Calculated properties

In experiments on MgSnN2 (alloy, Fm-3m) at ambient pressure, the band gap is 2.3 eV.
Task: estimate the HSE06 hybrid DFT result for rhombohedral MgSnN2 (R3m, no. 160) (at 10 GPa).
Answer: calculated smallest direct gap 0.914 eV

Q: What does SevenNet-l3i5 (machine-learned potential) give for hexagonal Pd3Ni3GeSi2 (P-6, no. 174)?
A: The volume is 13.1 Å³/atom.

Q: What does PET-OMAD-S (machine-learned potential) give for Mg3CdF8 (Cmmm) (+4.5% uniaxial strain along [100])?
A: The volume is 12.4 Å³/atom.

Q: What does DFT-LDA give for a two-dimensional (2D) nanosheet of Bi3ScSe3Te3 (remark: doubtful)?
A: The electron affinity is 5.39 eV.

Q: What does GGA-PBEsol give for breithauptite (NiSb) (-2% strain applied along the [0001] axis) (remark: without LO-TO splitting)?
A: The top optical phonon is 285 cm-1.

Task: estimate the GGA-PBE result for cubic HfPtSn (F-43m, no. 216).
Answer: mean electron mass 0.75 m_e

Q: What does GW (G₀W₀@LDA) give for α-NaOH (Cmcm, no. 63)?
A: The calculated band gap is 5.79 eV.

In the lab, unstrained AuAl2 (Fm-3m) shows a band gap of 0 eV (a metal, no gap).
Task: estimate the MS2 result for cubic AuAl2 (Fm-3m, no. 225) (in the AuGa2 lattice).
Answer: calculated band gap 0.00 eV

Task: estimate the DFT-LDA result for monoclinic ordered CsPbCl1.5Br1.5 (Cm, no. 8).
Answer: density 4.680 g/cm³, mean distance to the nearest neighbour 2.982 Å, lattice constant a 8.086 Å, lattice constant b 7.952 Å, lattice constant c 11.33 Å and β of the conventional cell 90.20 °

Q: What does r2SCAN meta-GGA give for tetragonal Ba2PbHfO6 (P4/mmm, no. 123)?
A: The density is 8.335 g/cm³, the mean distance to the nearest neighbour is 2.260 Å, the lattice constant a is 5.968 Å, the lattice constant c is 4.231 Å and the mean distance from the Hf site to its 6 nearest neighbours is 2.077 Å.

Q: What does SevenNet-0 (machine-learned potential) give for rhombohedral CuScF4 (R-3m, no. 166) (remark: without LO-TO splitting)?
A: The top optical phonon is 428 cm-1.

Task: estimate the AM05 result for tetragonal MgZr2As3Cl (P4/mmm, no. 123) (remark: without LO-TO splitting).
Answer: top optical phonon 270 cm-1

Experiment gives AlCu (η, C2/m) a density of 5.31 g/cm³.
Task: estimate the GGA-PBEsol result for AlCu (R-3m).
Answer: density 5.614 g/cm³, mean distance to the nearest neighbour 2.586 Å, lattice constant a 2.753 Å, lattice constant c 12.24 Å and mean distance from the Al site to its 12 nearest neighbours 2.670 Å

Q: What does DFT-LDA give for cubic NiS (Fm-3m, no. 225) (+3% strain applied along the [111] axis)?
A: The net moment is 0.00 μB/atom.

Q: What does PBE0@PBE give for PbSiC2 (R3m)?
A: The calculated smallest direct gap is 2.279 eV.

Q: What does rev-vdW-DF2 give for WMoSTe3 (P3m1) (+2% uniaxial strain along [11-20])?
A: The hole mass (harmonic mean over directions) is 0.975 m_e, the energy relative to the unstrained cell is 3.801 meV/atom and the uniaxial stress, positive in tension is 2.630 GPa.

Task: estimate the PET-OMat-S (machine-learned potential) result for cubic Co3NiSi8 (Pm-3m, no. 221) (-1% strain applied along the [110] axis).
Answer: energy relative to the unstrained cell 0.652 meV/atom and uniaxial stress, positive in tension -1.685 GPa

Task: estimate the GFN1-xTB (tight binding) result for monoclinic ordered Si1.5Ge0.5C (Cm, no. 8) (+1.5% isotropic strain within the (001) plane).
Answer: energy relative to the unstrained cell 5.147 meV/atom and mean in-plane stress, positive in tension 3.733 GPa

Q: What does MACE-MPA-0 (machine-learned potential) give for tetragonal ScHf2TaO8 (I-4, no. 82)?
A: The elastic constant C11 is 372.7 GPa, the elastic constant C12 is 132.2 GPa, the elastic constant C13 is 76.46 GPa, the elastic constant C33 is 286.2 GPa and the elastic constant C44 is 7.76 GPa.

Task: estimate the MACE-MPA-0 (machine-learned potential) result for orthorhombic VOS (Pmn2_1, no. 31) (remark: doubtful: it relaxed to a cell whose proportions differ from the given one's by over 8%).
Answer: lowest optical phonon at the zone centre (negative if imaginary) 88.49 cm⁻¹

Q: What does r2SCAN meta-GGA give for trigonal TiTa2Nb3N6 (P3m1, no. 156) (+1.6% isotropic strain within the (0001) plane)?
A: The lattice constant a is 2.988 Å, the lattice constant c is 17.01 Å, the density is 9.750 g/cm³, the mean distance to the nearest neighbour is 2.226 Å, the shortest distance from Ta to its first shell of neighbours is 2.212 Å and the longest distance from Ta to its first shell of neighbours is 2.245 Å.

Q: What does GGA-PBEsol give for tetragonal Cd3SiO5 (P4/nmm, no. 129) (-0.5% isotropic strain within the (001) plane)?
A: The mean electron mass is 0.24 m_e.

Task: estimate the r2SCAN+rVV10 result for In2NP (P-6m2) (remark: doubtful).
Answer: density of states within about 0.2 eV of the Fermi level 0.121 states/eV per atom

Q: What does AM05 give for tetragonal PdCoGeSi (P4mm, no. 99)?
A: The net moment is 0.02 μB/atom.